Calculated properties

CrMnRbS₂ (No. 66) / r2SCAN / maximum on-site magnetic moment: 3.85 μ_B / μ_0M: 0.00 T
H₇IrMg₂ (No. 225) / PBE / magnetization M: 0.0 μB per atom
YBO₃ (yttrium borate) (No. 63) / r2SCAN / magnetization M: 0.0 μB per atom
Ti4Fe2As3 (Amm2) / PBE / E_f: -0.7 eV/atom
InKSe₂ (No. 122) / r2SCANh / E_f: -1.1 eV/atom
FO₂Sb (No. 62) / PBEsol / magnetization M: 0.0 μB per atom
F₄FeLi (No. 5) / r2SCAN+U / E_f: -2.8 eV/atom
Ag₂CuNbSe₄ (No. 111) / vdW-DF-cx / magnetization M: 0.0 μB per atom
AlCa₂Rh₃ (No. 194), spin-restricted / r2SCAN / V/N: 18 Å³/atom
BFeO₄Pb (No. 62) / HSE06 / magnetization M: 0.0 μB per atom
Cu₃NaS₂ (No. 164) / HSE06 / computed band gap: 2.1 eV
MnO₄VZn (No. 74) / r2SCAN+U / ρ: 5.12 g/cm³
Co3ZnN (Pm-3m) / r2SCAN / maximum on-site magnetic moment: 1.18 μ_B / μ_0M: 0.81 T / magnitude of the spin polarization at the Fermi level: 35 % / energy change from FM to the most stable non-FM ordering: 41.7 meV per magnetic atom
BaGaGe₅ (No. 119) / r2SCAN / V/N: 25 Å³/atom
BiF₆Tl (No. 225) / HSE06 / V/N: 27 Å³/atom
CoFeSc (No. 74) / r2SCAN / E_f: -0.3 eV/atom
Mn₂Rh (No. 62) / r2SCAN / V/N: 14 Å³/atom
TiFe3N (P4/nmm) / r2SCAN / magnetization M: 0.0 μB per atom
Al₅LaNi₂ (No. 71) / r2SCAN / shear modulus μ: 67 GPa / Young's modulus of elasticity: 164 GPa
edgarbaileyite (Hg₆O₇Si₂) / HSE06 / computed band gap: 2.4 eV
Ag₂BaO₂ (No. 141) / PBEsol / E_f: -1.2 eV/atom
Cs₂F₆GaTl (No. 225) / r2SCAN / bulk modulus B: 42 GPa
LiPF₆ (lithium hexafluorophosphate) (No. 149) / r2SCAN0 / magnetization M: 0.0 μB per atom
MnCr₂O₄ (manganese chromite) (No. 227) / r2SCAN+U / E_f: -2.3 eV/atom
Cs₃(OH)₃·2H₂O (No. 38) / r2SCAN / magnetization M: 0.0 μB per atom
SrIBr (strontium bromide iodide) (No. 62) / HSE06 / computed band gap: 4.6 eV; vs observed: optical gap = 5.7 eV (78 K)
SBr₂ (sulfur dibromide) (No. 34) / r2SCAN+D4 / computed smallest direct band-gap energy E_g,dir: 1.66 eV
I₆Rb₂Zr (No. 164) / r2SCAN+rVV10 / ρ: 4.53 g/cm³ / cohesive energy: 3.20 eV/atom
B₂Os₃Re (No. 156) / r2SCAN / ρ: 18.49 g/cm³ / E_hull (compound itself excluded from the hull): 38 meV/atom / cohesive energy: 7.58 eV/atom / electronic DOS g(E_F): 0.35 per eV per atom
Rb2MgHfS4 (I-42m) / r2SCAN+rVV10 / magnetization M: 0.0 μB per atom
CoF₆Fe (No. 14) / HSE06 / magnetization M: 0.0 μB per atom
ordered ScAs₀.₂₅P₀.₇₅ (No. 166) / r2SCAN / E_f: -1.7 eV/atom